{"formula": "(11-20) AgSnBi surface", "sg": "R-3m, No. 166", "case": "slab thickness = 9.0 Å", "xc": "DFT (r2SCAN)", "density of states N(E) averaged over approximately EF ± 0.2 eV [states/eV per atom]": 0.421}
{"formula": "(110) CrIr2Zn surface", "sg": "P4/mmm, No. 123", "case": "slab thickness = 5.8 Å", "xc": "vdW-DF-cx", "remark": "doubtful", "magnetic moment per atom [μ_B/atom]": 0.20}
{"formula": "RaCrS2", "case": "(001)-oriented film, roughly 9 angstroms thick, using the ordered phase's crystallographic axes, outermost sulfur atoms replaced by selenium", "xc": "DFT-PBEsol", "WF [eV]": 3.39}
{"formula": "Cu2ZnSiSSe3", "sg": "Cm", "case": "(010) surface, 15.4 Å film", "xc": "DFT (LDA)", "computed bandgap [eV]": 0.90}
{"formula": "NaIBr2", "sg": "P6_3/mmc, No. 194", "case": "selenium at the bromine position (Se(Br)), 1 in every 16 substituted", "xc": "DFT-PBEsol", "total spin magnetic moment of the cell [μ_B]": 1, "maximum atom-resolved spin moment [μ_B]": 0.291}
{"formula": "D019 Fe3Ga", "sg": "P6_3/mmc, No. 194", "xc": "r2SCAN+rVV10", "density of states N(E) averaged over approximately EF ± 0.4 eV [states/eV per atom]": 0.595, "spin polarization near EF [%]": -43.28, "maximum atom-resolved spin moment [μ_B]": 2.605, "experimental value": "Fe3Ga (Fm-3m): ordered moment = 2.5 μB (for Fe)"}
{"formula": "In4Ga3Sb7", "sg": "Cm", "case": "neutral Ga vacancy (site 1 of 3), 42-atom cell, from the pure elements", "xc": "SOGGA", "remark": "doubtful: it includes the strain energy of another functional's geometry", "E_form [eV]": 2.29}
{"formula": "(11-20) K2AgAuTe2 surface", "sg": "P-6m2, No. 187", "case": "slab thickness = 9.4 Å", "xc": "BEEF-vdW", "EA [eV]": 3.10}
{"formula": "V4N2PAs", "sg": "P-6m2", "case": "(11-20) surface, 6.0 Å film", "xc": "DFT (r2SCAN)", "mean distance to the closest neighbouring atom [Å]": 2.048, "height difference between the highest and lowest nuclei in the film [Å]": 5.663, "smallest interatomic separation [Å]": 1.889}
{"formula": "SrZnGa2Sn", "sg": "Imm2, No. 44", "case": "neutral gallium vacancy (V(Ga)) (5-fold site), pure-element reservoirs, 25-atom supercell", "xc": "r2SCAN+rVV10", "E_form [eV]": 1.20}
{"formula": "Pb3Zn2S2Te3", "sg": "Cm, No. 8", "xc": "r2SCAN+rVV10", "hole conductivity effective mass (directional harmonic mean) [m_e]": 0.542}
{"formula": "Ca3Cu2Mn2As4", "sg": "P-3m1, No. 164", "case": "germanium at the arsenic position (Ge(As)) (3-fold site), 1 in every 12 substituted", "xc": "DFT (r2SCAN)", "substitution energy [eV]": 1.30}
{"formula": "(110) Sc5CoAg4 surface", "sg": "P4/mmm, No. 123", "case": "slab thickness = 4.6 Å", "xc": "DFT-PBEsol", "WF [eV]": 3.47}
{"formula": "VCr2AlB4", "sg": "Pmmm, No. 47", "case": "tungsten at the vanadium position (W(V)), 1 in every 4 substituted", "xc": "DFT-PBEsol", "density of states N(E) averaged over approximately EF ± 0.4 eV [states/eV per atom]": 0.378}
{"formula": "Ge3Bi12Si2Te19", "sg": "P31m, No. 157", "case": "middle impurity pair", "xc": "rVV10", "remark": "doubtful: the cell, or its vacuum, may be too small for this result", "pair binding energy (negative = bound) [eV]": -0.515}
{"formula": "Hf3PtS8", "sg": "P2/m, No. 10", "case": "free-standing 2D crystal, 1 layer thick", "xc": "optB88-vdW", "hole conductivity effective mass (directional harmonic mean) [m_e]": 0.507}
{"formula": "Mn2IrN", "sg": "P-6m2", "case": "(11-20) surface, 6.6 Å film", "xc": "HSEsol", "maximum atom-resolved spin moment [μ_B]": 3.780}
{"formula": "WZn6", "sg": "Fm-3m, No. 225", "case": "neutral zinc-on-tungsten antisite defect (Zn(W)), 28-atom supercell, Zn-rich conditions", "xc": "PET-OMat-S (machine-learned potential)", "E_form [eV]": 1.07}
{"formula": "Pd4AlGaS6", "sg": "P1, No. 1", "xc": "hybrid DFT (HSE06)", "remark": "doubtful", "computed bandgap [eV]": 0.29}
{"formula": "Y2PdAg", "sg": "Fm-3m, No. 225", "case": "gold at the silver position (Au(Ag)), 1 in every 8 substituted", "xc": "DFT-PBEsol", "substitution energy [eV]": -1.07}
{"formula": "L12 VRh3", "case": "manganese at the vanadium position (Mn(V)), 1 in every 8 substituted", "xc": "DFT (r2SCAN)", "lattice constant a [Å]": 3.779, "average distance from the impurity site to the 12 nearest atoms [Å]": 2.706, "relative change in volume per atom [%]": 0.373}
{"formula": "(001) RbClF surface", "sg": "I4/mmm, No. 139", "case": "slab thickness = 9.2 Å", "xc": "DFT (r2SCAN)", "VBM depth below vacuum [eV]": 6.32}
{"formula": "TaTi3Si2Ge2", "sg": "Pmm2", "xc": "r2SCAN+SOC", "density of states N(E) averaged over approximately EF ± 0.4 eV [states/eV per atom]": 0.515}
{"formula": "Al7P5As2", "sg": "R3m, No. 160", "case": "neutral aluminum vacancy (V(Al)) (site 5 of 7), 56 atoms per supercell", "xc": "vdW-DF-cx", "remark": "doubtful: the moment doesn't fit the electron count, so bands are partly filled on this k-mesh", "total spin magnetic moment of the cell [μ_B]": 1.204, "maximum atom-resolved spin moment [μ_B]": 0.242}
{"formula": "Zr2TiSi2", "sg": "P4/mbm, No. 127", "xc": "SG4", "atomic volume [Å^3/atom]": 17.3}
{"formula": "Y3Pd2Ga", "sg": "P4/mmm, No. 123", "case": "lanthanum at the yttrium position (La(Y)) (8-fold site), 1 in every 12 substituted", "xc": "WC", "density of states N(E) averaged over approximately EF ± 0.4 eV [states/eV per atom]": 0.647}
{"formula": "strontium metasilicate (SrSiO3)", "sg": "Pm-3m, No. 221", "case": "neutral fluorine interstitial (F(i)), 40 atoms per supercell", "xc": "DFT-PBEsol", "total spin magnetic moment of the cell [μ_B]": 1, "maximum atom-resolved spin moment [μ_B]": 0.426}
{"formula": "Co2Pt2NiAl", "sg": "P4mm", "case": "(110) surface, 7.6 Å film", "xc": "PET-OMat-S (machine-learned potential)", "E_surf [J/m2]": 2.00}
{"formula": "ScPd2Ni", "sg": "P4/mmm, No. 123", "xc": "DFT-PBEsol", "density of states N(E) averaged over approximately EF ± 0.4 eV [states/eV per atom]": 0.913, "spin polarization near EF [%]": -18.05, "G_Hill [GPa]": 74.31, "VRH-averaged elastic modulus E [GPa]": 194.0, "elastic stiffness coefficient c11 [GPa]": 234.5, "elastic stiffness coefficient c12 [GPa]": 128.6}
{"formula": "Be2SeTe", "sg": "I-42d, No. 122", "xc": "hybrid DFT (HSE06)", "ΔHf [eV per atom]": -0.69}
{"formula": "Sr2AlGeAs", "sg": "P2_1/m, No. 11", "xc": "optB88-vdW", "remark": "doubtful: it includes the strain energy of another functional's geometry", "ΔHf [eV per atom]": -0.79}
{"formula": "Sc4SiPS2", "sg": "I-4m2", "case": "(100) surface, 5.2 Å film", "xc": "HISS", "remark": "doubtful", "density of states N(E) averaged over approximately EF ± 0.2 eV [states/eV per atom]": 0.339}